Simulation summary

| compound | symmetry | system | experimental value | method | remark | result |
|---|---|---|---|---|---|---|
| VPd | P2/m, #10 | - | - | SevenNet-l3i5 (machine-learned potential) | doubtful: the cells may differ in a second way, such as a distortion that only some of them made, so their differences needn't come from the stated change | highest zone-centre vibration of the computed cell 226.6 cm⁻¹ |
| SrNiAuAg | R3m, #160 | - | - | DFT (r2SCAN) | - | lowest optical phonon at the zone centre (negative if imaginary) 65.90 cm⁻¹ |
| CaAg4P2 | Cmmm, #65 | (001) plane strained biaxially by +0.8% | - | DFT (r2SCAN) | - | longest distance from Ag to its first shell of neighbours 2.924 Å; strain normal to the (001) plane -0.855 % |
| wolframite-type MgWO4 | P2/c, #13 | (001) plane strained biaxially by +2% | MgWO4 (P2/c): optical gap 4.17 eV (at an unstated temperature, by ultraviolet–visible spectroscopy, on a sample made by solid-state reaction) | DFT (r2SCAN) | - | theoretical smallest direct gap 3.837 eV |
| KInO2 | P63/mmc, #194 | (11-20) plane strained biaxially by +2% | - | DFT (LDA) | without LO-TO splitting | highest zone-center phonon 507 cm⁻¹ |
| GaAl2NP2 | Cm | - | - | hybrid DFT (HSE06) | - | theoretical band gap 1.2 eV |
| Ag3VTe4 | P-43m, #215 | - | - | PET-OMat-S (machine-learned potential) | - | formation energy -0.2 eV per atom |
| wurtzite CdSe | P63mc | +1.6% biaxial strain in the (11-20) plane | unstrained CdSe (P63mc): band gap 1.7 eV (bulk) | DFT (LDA) | - | theoretical smallest direct gap 0.200 eV |
| ordered Zr0.25Hf0.75N | I4/mmm, #139 | - | - | WC | - | density of states within about 0.2 eV of the Fermi level 0.297 states/eV per atom |
| SnMn2S6 | P-3m1, #164 | - | - | rVV10 | without LO-TO splitting | highest zone-center phonon 359 cm⁻¹ |
| Ga3In2P4Sb | Imm2, #44 | with the lattice vectors of Ga3In2As4Sb | - | optB88-vdW | - | density of states within about 0.2 eV of the Fermi level 0.047 states/eV per atom |
| Ca2AuP | Fm-3m, #225 | - | - | PET-OMAD-S (machine-learned potential) | - | volume 22 Å³ per atom |
| Rh2In3 | P-3m1, #164 | -0.8% strain applied along the [0001] axis | - | PET-OMat-S (machine-learned potential) | - | lowest optical phonon at the zone centre (negative if imaginary) 100.8 cm⁻¹ |
| Co2AgAl | P3m1 | -1% uniaxial strain along [1-100] | - | DFT (r2SCAN) | without LO-TO splitting | highest zone-center phonon 327 cm⁻¹ |
| orthorhombic ZrMo2O8 | - | +2% strain applied along the [001] axis | - | DFT (r2SCAN) | without LO-TO splitting | highest zone-center phonon 1013 cm⁻¹ |
| EuScZn4 | Pmmm | - | - | hybrid DFT (HSE06) | - | lowest optical phonon at the zone centre (negative if imaginary) 82.68 cm⁻¹ |
| GaAl3As3Sb | Cm, #8 | - | - | r²SCAN+rVV10 | - | hole mass (harmonic mean over directions) 0.212 m_e |
| SrCaLi2Sn2 | P-3m1, #164 | - | - | DFT (LDA) | - | density of states within about 0.2 eV of the Fermi level 0.552 states/eV per atom |
| ZrTiHf2O8 | Immm, #71 | with the lattice vectors of ZrTiGe2O8 | - | DFT (r2SCAN) | - | mean distance to the nearest neighbour 1.930 Å; mean distance from the Hf site to its 6 nearest neighbours 1.991 Å |
| RbTl2NbSe4 | I-42m, #121 | - | - | DFT (r2SCAN) | - | theoretical band gap 2.3 eV |
| 3R-MoS2 | R3m | at 4 GPa | MoS2 (P63/mmc) at ambient pressure: highest zone-centre phonon 470 cm⁻¹ (300 K, infrared reflectivity) | vdW-DF-cx | without LO-TO splitting | highest zone-center phonon 471 cm⁻¹ |
| Sr2Al3Ge | R-3m, #166 | - | - | DFT (r2SCAN) | - | volume 23 Å³ per atom |
| wurtzite BeSe | P63mc | +3% shear strain between [1-100] and [11-20] | unstrained BeSe (zincblende, F-43m): smallest direct gap 5.5 eV (direct gap at zone centre) | GW (G₀W₀@r²SCAN) | - | theoretical smallest direct gap 5.368 eV |
| KAgSnCl6 | P312, #149 | - | - | DFT (PBEsol) | - | volume 29 Å³ per atom |
| Rb2TiCl4Br2 | I4/mmm | +0.8% biaxial strain in the (001) plane | - | r²SCAN+rVV10 | - | theoretical band gap 2.0 eV |
| scheelite CaWO4 | - | +1% strain applied along the [001] axis | - | RS-DDH | - | theoretical band gap 6.7 eV |
| Cd3Hg2Zn3S8 | P3m1, #156 | (0001) plane strained biaxially by -1% | - | PET-MAD-S 1.6+D3(BJ) (machine-learned potential) | without LO-TO splitting | highest zone-center phonon 345 cm⁻¹ |
| PbZnSe2 | R3m | - | - | r²SCAN+rVV10 | - | volume 27 Å³ per atom |
| CsKHgO2 | I4mm, #107 | - | - | SevenNet-l3i5+D3(BJ) (machine-learned potential) | - | formation energy -1.1 eV per atom |
| Y3PdAl3Ge2 | P-62m, #189 | - | - | DFT (r2SCAN) | - | volume 20 Å³ per atom |
| IrRhCdAl | F-43m, #216 | - | - | DFT (PBEsol) | - | lowest optical phonon at the zone centre (negative if imaginary) 155.2 cm⁻¹ |
| Pb3GeSe8 | P2/m, #10 | - | - | DFT (LDA) | doubtful: it includes the strain energy of another functional's geometry | formation energy -0.1 eV per atom |